First-principles data

TlTaS3 (Pnma), under uniaxial strain of +1.5% in the [100] direction by PBEsol -> volume 22.4 Å3/atom; vs experiment: unstrained TlTaS3 (Pnma): volume = 22.97 Å³/atom (diffraction)
PbNi3S4 (Pmmm) by PET-OMat-S (machine-learned potential) -> lowest zone-centre optic mode frequency (negative when imaginary) -36.43 cm⁻¹
spinel CdAl2O4 by PBEsol -> volume 10.6 Å3/atom
orthorhombic SrZrO3 (Pnma) by rigid-ion Morse (force field) -> bulk modulus 157 GPa; vs experiment: bulk modulus = 157 GPa (powder, quoted from McKnight et al. and Knight and Bull)
alpha-SnTe by PBEsol (remark: doubtful: the cell may not be fully relaxed) -> mean NN distance 3.129 Å
NaLiIn2Se4 (C2221) by r2SCAN -> CBM effective mass 0.27 m0
Mo2IrCo (P3m1), ε_biax = +0.5% in the (0001) plane by PET-OMat-S (machine-learned potential) -> ΔE vs. the undeformed cell 1.002 meV atom⁻¹, average in-plane stress (tensile positive) 2.229 GPa
Mg2ZnO3 (P-3m1), under uniaxial strain of +2% in the [0001] direction by HSE06@PBE -> calculated band-gap energy 4.52 eV
BaAl2SnO6 (R3) by PBE -> mass density 5.757 g/cc, mean NN distance 2.002 Å, a-axis lattice constant 5.378 Å, lattice constant c 14.02 Å, average Ba-site bond length (6 nearest neighbors) 2.658 Å
TaSiC2 (P3m1), ε_biax = +1% in the (0001) plane by PBE -> a-axis lattice constant 3.259 Å, lattice constant c 16.39 Å, mass density 7.704 g/cc, mean NN distance 1.979 Å, shortest bond length from Ta to its first coordination sphere 2.033 Å, distance from Ta to its farthest first-shell neighbor 2.167 Å
matlockite PbFCl (P4/nmm) by HSE06@PBE -> calculated E_g^dir 4.511 eV; vs experiment: band gap = 5.2 eV (single crystal, reflection spectroscopy)
IrMnS4 (P21/c) by MACE-MPA-0 (machine-learned potential) -> bulk modulus 176 GPa